With PET-MAD-S 1.6 (machine-learned potential), we obtain for ordered In0.5Sc0.25Al0.25N [P3m1, #156] an enthalpy of formation of -0.9 eV atom⁻¹.
Calculations on TiSiP2I2 [Pm] with rev-vdW-DF2 yield a volume per atom of 26 A^3/atom.
When AsF6Rb (R-3) is measured, a = 7.497 Å (single crystal, single-crystal X-ray diffraction). With r2SCAN meta-GGA, we obtain for AsF6Rb [R-3, #148] a ρ_calc of 3.788 g/cc, a mean nearest-neighbor separation of 1.893 Å, a lattice parameter a of 7.461 Å, a lattice parameter c of 7.484 Å and an average Rb-site bond length (12 nearest neighbors) of 3.017 Å.
Calculations on GeO2Zn [Pmc21, #26] with DFT (PBEsol) yield an effective mass of electrons of 0.84 m_e.
Calculations on CaO6Sc2Zr [R3, #146] with SevenNet-l3i5 (machine-learned potential) (remark: without LO-TO splitting) yield a highest phonon wavenumber at q = 0 (without LO–TO splitting) of 623 cm-1.
Calculations on NiCuAl2 [P4/mmm] with DFT (PBEsol) yield a min. optical phonon freq. at Γ (imag. as negative) of 152.4 cm-1.
With r2SCAN meta-GGA, we obtain for D019 Ti3Ga [P63/mmc] a melting temperature of 1518 K.
With MACE-MPA-0 (machine-learned potential), we obtain for HgO6Pt3 [Cmmm, #65] a K0 of 178 GPa.
Calculations on ordered MoSe0.5Te1.5 [P-6m2, #187] (-2% biaxial strain in the (0001) plane) with rev-vdW-DF2 yield an average in-plane stress (σxx + σyy)/2 (tensile > 0) of -3.544 GPa.
With DFT (PBEsol), we obtain for Cd4SeSnTe4 [Cm, #8] (on the lattice of SnGe4SeTe4) a mean nearest-neighbor separation of 2.938 Å and an average Cd-site bond length (6 nearest neighbors) of 2.955 Å.
Calculations on ordered Ge0.5Si0.5O2 [P321, #150] with DFT (PBEsol) yield an effective mass of electrons of 0.57 m_e.
Calculations on orthorhombic Al6Mn (+2.25% biaxial strain in the (001) plane) with PET-OMAD-S (machine-learned potential) yield a strain energy per atom of 9.148 meV atom⁻¹ and an average in-plane stress (σxx + σyy)/2 (tensile > 0) of 4.192 GPa.
Calculations on C4V3W [P-3m1, #164] (on the lattice of WV3N4) with DFT (PBEsol) yield a mean nearest-neighbor separation of 2.065 Å and an average C-site bond length (6 nearest neighbors) of 2.081 Å.
Calculations on Ba2LaNi3O7 [Pmmm, #47] with PBE+U yield a largest local spin magnetic moment μ_spin of 1.690 μB.
Calculations on a 2D form of ordered HfS1.5Se0.5 with DFT (PBE) yield an electron affinity (EA) of 5.1 eV.
With DFT-LDA, we obtain for Hf2CN [Imma] (remark: doubtful: it includes the strain energy of another functional's geometry) an enthalpy of formation of -1.8 eV atom⁻¹.
Calculations on a 2D form of S5Sc2Sn2 with DFT (PBEsol) yield an ionization energy of 5.6 eV.
With TPSS, we obtain for AsIn2P2Sc [P-6m2, #187] a computed energy band gap of 0.0 eV.
With HSE06@PBE, we obtain for Cd2SnZnO4 [Pmm2] (-1.5% uniaxial strain along [001], other dimensions held) a computed lowest direct band-gap energy E_dir of 2.331 eV.
In experiments on unstrained Te (P3121), the volume is 34.00 Å³/atom (diffraction). With r2SCAN meta-GGA, we obtain for trigonal Te [P3221, #154] (+1.2% uniaxial strain along [0001]) a volume per atom of 36 A^3/atom.
Calculations on ferroelectric orthorhombic HfO2 (+1.6% uniaxial strain along [010]) with DFT (PBEsol) yield a d_max from Hf to its first coordination shell of 2.225 Å and an avg. transverse strain εT of -0.443 %.
With PET-OMat-S (machine-learned potential), we obtain for AuIn4 [C2/m] (+1.6% uniaxial strain along [010]) a volume per atom of 26 A^3/atom.
In experiments on unstrained CoSi2 (Fm-3m), the volume is 12.87 Å³/atom (diffraction). Calculations on fluorite-type CoSi2 [Fm-3m, #225] (+2% biaxial strain in the (001) plane) with DFT-LDA yield a volume per atom of 13 A^3/atom.
In the lab, ZnZr2 (I4/mmm) shows a = 3.3, c = 11.26 Å (MoSi2 type). With DFT (PBE), we obtain for ZnZr2 [I4/mmm, #139] a ρ_calc of 6.678 g/cc, a mean nearest-neighbor separation of 2.933 Å, a lattice parameter a of 3.288 Å, a lattice parameter c of 11.40 Å and an average Zr-site bond length (12 nearest neighbors) of 3.123 Å.
Calculations on ordered Hf0.25Zr0.25Ti0.5S2 [P3m1, #156] (+1.5% biaxial strain in the (0001) plane) with PBE+D3(BJ) yield a (0001) out-of-plane strain of -0.594 %.
With TPSS, we obtain for CuInSnO4 [Pmc21] a computed energy band gap of 0.0 eV.
Calculations on Ga2Li [P6/mmm, #191] with SevenNet-0 (machine-learned potential) yield a G_VRH of 9.50 GPa, a VRH Young's modulus of 26.46 GPa, a stiffness matrix element C11 of 64.83 GPa, a stiffness matrix element C12 of 45.86 GPa, a stiffness matrix element C13 of 28.04 GPa and a stiffness matrix element C33 of 47.92 GPa.
Calculations on ordered GaP0.2As0.8 [Cm, #8] with MACE-MPA-0 (machine-learned potential) yield a min. optical phonon freq. at Γ (imag. as negative) of 72.22 cm-1.
With DFT (PBEsol), we obtain for CuNbO3 [Cc, #9] an enthalpy of formation of -2.0 eV atom⁻¹.
In the lab, unstrained TeZn (F-43m) shows a band gap of 2.39 eV (2 K). With PBE0, we obtain for zinc blende TeZn (-4.5% uniaxial strain along [110]) a computed energy band gap of 2.4 eV.
Experimentally, GeO2 (P3221) has a volume of 13.53 Å³/atom (diffraction). With rigid-ion Morse (force field), we obtain for quartz-type GeO2 a volume per atom of 17 A^3/atom.
Calculations on Ag5NiSn2 [Pmm2] (+1.6% uniaxial strain along [001]) with DFT-LDA yield a d_max from Sn to its first coordination shell of 3.061 Å and an avg. transverse strain εT of -0.543 %.